Calculations on SnPbC<sub>2</sub>Si<sub>8</sub> (P1, No. 1) with PBEsol yield a V/N of 18.1 Å3/atom.
With r2SCAN+D3(BJ), we obtain for V<sub>2</sub>B<sub>3</sub> (Cmcm, No. 63) (biaxial ε<sub>∥</sub> = -1%, (001) plane) a V/N of 8.0 Å3/atom. Experiment gives unstrained V2B3 (Cmcm) a volume of 8.41 Å³/atom (diffraction).
Calculations on cubic indium phosphide (F-43m, No. 216) with PET-OMAD-S (machine-learned potential) yield a V/N of 25.4 Å3/atom. In the lab, InP (F-43m) shows a volume of 25.27 Å³/atom (diffraction).
With r2SCAN, we obtain for Sr2TaNbO7 (Cm) (-1.5% biaxial strain in the (001) plane) a V/N of 17.7 Å3/atom.
Calculations on HfGe2 (Cmcm) (+1% uniaxial strain along [001]) with PBEsol yield a V/N of 17.5 Å3/atom. When unstrained HfGe2 (Cmcm) is measured, the volume is 18.03 Å³/atom (diffraction).
With CHGNet 0.3.0 (machine-learned potential), we obtain for In<sub>4</sub>P<sub>2</sub>AsSb (P3m1, No. 156) (4 GPa) (remark: doubtful: it relaxed to a cell whose proportions differ from the given one's by over 8%) a V/N of 26.8 Å3/atom.
With PET-MAD-S 1.6 (machine-learned potential), we obtain for rock-salt SnTe (Fm-3m) (+1% uniaxial strain along [110]) a V/N of 32.7 Å3/atom. In the lab, unstrained SnTe (Fm-3m) shows a volume of 31.11 Å³/atom (diffraction).
Calculations on Ir<sub>3</sub>Al<sub>5</sub> (P2/m, No. 10) with vdW-DF2 yield a V/N of 17.7 Å3/atom.